Calculated properties

ordered Zr0.5Hf0.5O2 (P4/mmm, #123)
functional: r2SCAN meta-GGA
V/N: 11 Å^3/atom

In3NP2 (Pm), -1.6% biaxial strain in the (001) plane
functional: DFT (PBEsol)
V/N: 21 Å^3/atom

SnAsGe2 (Pmm2), at 8 GPa
functional: DFT-LDA
V/N: 19 Å^3/atom

β-PtAl
functional: EAM (force field)
V/N: 15 Å^3/atom

Sr2BiNbO6 (Amm2, #38)
functional: DFT-LDA
V/N: 16 Å^3/atom

yttrium orthoaluminate (R-3c, #167)
functional: DFT (PBE)
V/N: 10 Å^3/atom
experimental value: YAlO3 (P63/mmc): volume = 12.34 Å³/atom (diffraction)

Co3Ni3Sn4S4 (Cm, #8), -1.6% biaxial strain in the (001) plane
functional: DFT (PBEsol)
V/N: 15 Å^3/atom

NaMn2InTe4 (I-42m), +1.5% uniaxial strain along [110]
functional: DFT (PBE)
V/N: 35 Å^3/atom

ordered Si0.5Ge0.5 (I-4m2, #119)
functional: SCAN
V/N: 17 Å^3/atom

ordered YRe2Si0.5Ge0.5C (Amm2, #38), +1.6% biaxial strain in the (001) plane
functional: DFT (PBEsol)
V/N: 16 Å^3/atom

hexagonal tantalum disilicide, +3% uniaxial strain along [1-100]
functional: r2SCAN meta-GGA
V/N: 15 Å^3/atom
experimental value: unstrained TaSi2 (P6422): volume = 14.47 Å³/atom (diffraction)

Cu2CdTiS4 (I-42m, #121), -2.25% biaxial strain in the (110) plane
functional: r2SCAN meta-GGA
V/N: 20 Å^3/atom

Zn2GeSiN4 (Pc)
functional: SevenNet-0 (machine-learned potential)
V/N: 11 Å^3/atom

β-sodium disulfide (P63/mmc, #194), +1% biaxial strain in the (0001) plane
functional: PBE+D3(BJ)
V/N: 21 Å^3/atom
experimental value: unstrained NaS (R-3m): volume = 26.23 Å³/atom (diffraction)

NaYF4 (R-3m), +0.5% uniaxial strain along [0001]
functional: PET-MAD-S 1.6 (machine-learned potential)
V/N: 14 Å^3/atom

Os2P3C (Pmn21, #31), at 8 GPa
functional: PET-MAD-S 1.6 (machine-learned potential)
V/N: 14 Å^3/atom

InGa2As2Sb (I-4m2)
functional: r2SCAN meta-GGA
V/N: 27 Å^3/atom

SnGeSi (P3m1, #156)
functional: MACE-MPA-0 (machine-learned potential)
V/N: 26 Å^3/atom

rock-salt lead telluride
functional: DFT (PBE)
V/N: 36 Å^3/atom
experimental value: volume = 29.18 Å³/atom (diffraction)

NaLi2H3 (P-3m1, #164), -1% uniaxial strain along [11-20]
functional: DFT (PBE)
V/N: 10 Å^3/atom

zinc sulphide (P63mc, #186), -1% biaxial strain in the (0001) plane
functional: DFT (PBEsol)
V/N: 19 Å^3/atom
experimental value: unstrained ZnS (16-layer polytype, P63mc): volume = 19.78 Å³/atom (diffraction)

B2 NiAl (Pm-3m), at 2.5 GPa
functional: r2SCAN meta-GGA
V/N: 12 Å^3/atom
experimental value: NiAl (Pm-3m) at ambient pressure: volume = 11.96 Å³/atom (diffraction)

ordered Mg0.4Zn0.6S (R3m, #160), -1.5% biaxial strain in the (0001) plane
functional: DFT (PBEsol)
V/N: 20 Å^3/atom

NiAg7 (Cmmm, #65)
functional: PET-OMat-S (machine-learned potential)
V/N: 17 Å^3/atom